DFT results

## Cl5Mn2 [C2/c]
r²SCAN+U+rVV10 results
remark: the magnetic order is undecided
site magnetic moment (max.): 4.14 Bohr magnetons
magnetization: 0.67 T
absolute spin polarisation at the Fermi level: 100 %
energetic preference for ferromagnetism over the lowest-lying alternative ordering: 4 meV per magnetic atom

## Lu3Ni2TaO9 [Cc]
r²SCAN+U results
site magnetic moment (max.): 1.67 Bohr magnetons
magnetization: 0.00 T
energetic preference for ferromagnetism over the lowest-lying alternative ordering: -12 meV per magnetic atom

## CaLaFeO4 [P4/nmm]
r²SCAN+U+rVV10 results
site magnetic moment (max.): 3.80 Bohr magnetons
magnetization: 0.00 T
energetic preference for ferromagnetism over the lowest-lying alternative ordering: -241 meV per magnetic atom

## Ag2RuTaO6 [P21/c]
DFT-r2SCAN results
site magnetic moment (max.): 1.33 Bohr magnetons
magnetization: 0.00 T
absolute spin polarisation at the Fermi level: 0.0 %
energetic preference for ferromagnetism over the lowest-lying alternative ordering: -122 meV per magnetic atom

## EuIr5 [P6/mmm]
DFT-r2SCAN results
site magnetic moment (max.): 6.53 Bohr magnetons
magnetization: 0.61 T
absolute spin polarisation at the Fermi level: 38 %
energetic preference for ferromagnetism over the lowest-lying alternative ordering: 31 meV per magnetic atom

## Ca2Os2U [P4/mbm]
DFT-r2SCAN results
site magnetic moment (max.): 0.88 Bohr magnetons
magnetization: 0.17 T
absolute spin polarisation at the Fermi level: 32 %
energetic preference for ferromagnetism over the lowest-lying alternative ordering: 41 meV per magnetic atom

## CaCo2O4 [I4_1/a]
r²SCAN+U results
site magnetic moment (max.): 1.79 Bohr magnetons
magnetization: 0.00 T
energetic preference for ferromagnetism over the lowest-lying alternative ordering: -31 meV per magnetic atom

## CrCs2Li2Se4 [Ibam]
r²SCAN+rVV10 results
site magnetic moment (max.): 2.05 Bohr magnetons
magnetization: 0.09 T
energetic preference for ferromagnetism over the lowest-lying alternative ordering: 2 meV per magnetic atom

## MnO3Zr [R3c]
r²SCAN+U+rVV10 results
site magnetic moment (max.): 4.15 Bohr magnetons
magnetization: 0.00 T
energetic preference for ferromagnetism over the lowest-lying alternative ordering: -29 meV per magnetic atom

## F6IrV [Fm-3m]
DFT-r2SCAN results
remark: the magnetic order is undecided
site magnetic moment (max.): 1.54 Bohr magnetons
magnetization: 0.19 T

## CrMoNa2S4 [P3m1]
r²SCANh results
site magnetic moment (max.): 2.80 Bohr magnetons
magnetization: 0.00 T
energetic preference for ferromagnetism over the lowest-lying alternative ordering: -67 meV per magnetic atom

## NiSO4 [Cmcm]
DFT-PBE results
site magnetic moment (max.): 1.58 Bohr magnetons
magnetization: 0.00 T
energetic preference for ferromagnetism over the lowest-lying alternative ordering: -33 meV per magnetic atom
experiment: ordered moment 2.1 μB (orthorhombic, for Ni, 4.2 K)

## Rb4(O2)3 [Fdd2]
DFT-r2SCAN results
site magnetic moment (max.): 0.24 Bohr magnetons
magnetization: 0.00 T
absolute spin polarisation at the Fermi level: 0.0 %
energetic preference for ferromagnetism over the lowest-lying alternative ordering: -5 meV per magnetic atom

## KMnO2 [Cmc2_1]
r²SCAN+U+rVV10 results
site magnetic moment (max.): 3.33 Bohr magnetons
magnetization: 0.00 T
energetic preference for ferromagnetism over the lowest-lying alternative ordering: -42.4 meV per magnetic atom

## CoIr7OsRe [P4/nmm]
DFT-r2SCAN results
site magnetic moment (max.): 2.07 Bohr magnetons
magnetization: 0.21 T
absolute spin polarisation at the Fermi level: 12 %
energetic preference for ferromagnetism over the lowest-lying alternative ordering: 0.0 meV per magnetic atom

## Fe2Na3O6Sb [C2/m]
r²SCAN+U results
site magnetic moment (max.): 3.49 Bohr magnetons
magnetization: 0.00 T
energetic preference for ferromagnetism over the lowest-lying alternative ordering: -2 meV per magnetic atom

## TiBrCl [C2/m]
DFT-r2SCAN results
site magnetic moment (max.): 1.23 Bohr magnetons
magnetization: 0.00 T

## Na2O11Os2Rb3 [P1]
DFT-r2SCAN results
remark: the magnetic order is undecided
site magnetic moment (max.): 0.73 Bohr magnetons
magnetization: 0.04 T
energetic preference for ferromagnetism over the lowest-lying alternative ordering: 0.0 meV per magnetic atom

## Cr2F5 [C2/c]
r²SCAN+U results
site magnetic moment (max.): 3.06 Bohr magnetons
magnetization: 0.00 T
energetic preference for ferromagnetism over the lowest-lying alternative ordering: -9 meV per magnetic atom
experiment: ordered moment 2.66 μB (for Cr, 2 K, neutron powder diffraction)

## Fe10H9Si10Zr10 [P-4]
DFT-r2SCAN results
site magnetic moment (max.): 2.65 Bohr magnetons
magnetization: 0.00 T
absolute spin polarisation at the Fermi level: 0.0 %
energetic preference for ferromagnetism over the lowest-lying alternative ordering: -5 meV per magnetic atom

## Fe2S3 [Imm2]
DFT-r2SCAN results
site magnetic moment (max.): 3.31 Bohr magnetons
magnetization: 0.00 T
energetic preference for ferromagnetism over the lowest-lying alternative ordering: -582.8 meV per magnetic atom

## Cl6FeRu [P312]
r²SCAN+U+rVV10 results
site magnetic moment (max.): 4.00 Bohr magnetons
magnetization: 0.00 T
energetic preference for ferromagnetism over the lowest-lying alternative ordering: -9 meV per magnetic atom

## Mo9O25P [P1]
r²SCAN+U results
site magnetic moment (max.): 1.41 Bohr magnetons
magnetization: 0.00 T

## Au3Gd3Sb4 [I-43d]
r²SCAN+rVV10 results
remark: the magnetic order is undecided
site magnetic moment (max.): 7.07 Bohr magnetons
magnetization: 0.34 T
energetic preference for ferromagnetism over the lowest-lying alternative ordering: -6 meV per magnetic atom

## Rb2OsTaO6 [Imma]
DFT-r2SCAN results
site magnetic moment (max.): 1.27 Bohr magnetons
magnetization: 0.00 T
energetic preference for ferromagnetism over the lowest-lying alternative ordering: -74 meV per magnetic atom

## Cl6MnNb [P312]
r²SCAN+U+rVV10 results
remark: the magnetic order is undecided
site magnetic moment (max.): 4.44 Bohr magnetons
magnetization: 0.23 T
energetic preference for ferromagnetism over the lowest-lying alternative ordering: -4 meV per magnetic atom

## Ru2FeSi [Fm-3m]
DFT-r2SCAN results
site magnetic moment (max.): 3.21 Bohr magnetons
magnetization: 0.94 T
absolute spin polarisation at the Fermi level: 80 %
energetic preference for ferromagnetism over the lowest-lying alternative ordering: 107 meV per magnetic atom
experiment: ordered moment 3.7 μB (Heusler, L21/B2, for Fe, 4.2 K)

## Cl6CuMnW [P3]
r²SCAN+U results
remark: the magnetic order is undecided
site magnetic moment (max.): 4.44 Bohr magnetons
magnetization: 0.11 T
energetic preference for ferromagnetism over the lowest-lying alternative ordering: -6.5 meV per magnetic atom

## F6K2NiPd [P4/mmm]
r²SCAN+U results
site magnetic moment (max.): 1.71 Bohr magnetons
magnetization: 0.00 T

## B3Fe2Mn [C2]
DFT-r2SCAN results
site magnetic moment (max.): 2.37 Bohr magnetons
magnetization: 1.49 T
absolute spin polarisation at the Fermi level: 30 %
energetic preference for ferromagnetism over the lowest-lying alternative ordering: 38 meV per magnetic atom

## Cu3EuMn4O12 [Im-3]
DFT-r2SCAN results
remark: the magnetic order is undecided
site magnetic moment (max.): 6.20 Bohr magnetons
magnetization: 0.21 T
absolute spin polarisation at the Fermi level: 15 %

## Cr2Cs3F12 [Cm]
r²SCAN+U results
remark: the magnetic order is undecided
site magnetic moment (max.): 1.44 Bohr magnetons
magnetization: 0.00 T
absolute spin polarisation at the Fermi level: 0.0 %